Calculated properties

| compound | symmetry | experiment | functional | volume [Å³/atom] |
|---|---|---|---|---|
| Sn | P4$_3$2$_1$2, #96 | Sn (I41/amd): volume 27.05 Å³/atom (diffraction) | PBEsol | 29 |
| Sc$_4$AlBiN$_2$ | Amm2, #38 | - | PBEsol | 17 |
| Mo$_2$Zn | P$\bar{3}$m1, #164 | - | PET-MAD-S 1.6 (machine-learned potential) | 15 |
| NbVB$_2$ | I4$_1$md, #109 | - | PET-OMat-S (machine-learned potential) | 10 |
| TaAu$_5$ | Amm2, #38 | - | PET-OMAD-S (machine-learned potential) | 17 |
| Sr$_5$CaZn$_4$ | P4/mmm, #123 | - | PBEsol | 31 |
| CaLaAlS$_4$ | P2$_1$/m, #11 | - | HSE06 | 24 |
| MgBeSe2 | I-42d | - | r²SCAN | 21 |
| LiMnPt$_2$Sn$_2$ | P$\bar{4}$m2, #115 | - | PBEsol | 19 |
| Ag$_2$GeS$_3$ | Cm, #8 | Ag2GeS3 (Cmc21): volume 22.06 Å³/atom (diffraction) | PBEsol | 22 |
| Sr$_4$MgZnSb$_3$As | Cm, #8 | - | HSE06 | 32 |
| Ca$_2$Au$_2$Cu | Immm, #71 | - | MACE-MPA-0 (machine-learned potential) | 23 |
| Li$_2$CaBr$_4$ | C2/m, #12 | - | r2SCAN+D3(BJ) | 28 |
| Ti$_2$Ru$_3$Ni$_2$Al$_3$ | C2/m, #12 | - | PBEsol | 13 |
| Mg$_2$Co$_4$As$_3$P | Amm2, #38 | - | MACE-MPA-0 (machine-learned potential) | 15 |
| Co$_2$Cu$_3$Al$_2$ | R3m, #160 | - | r²SCAN | 12 |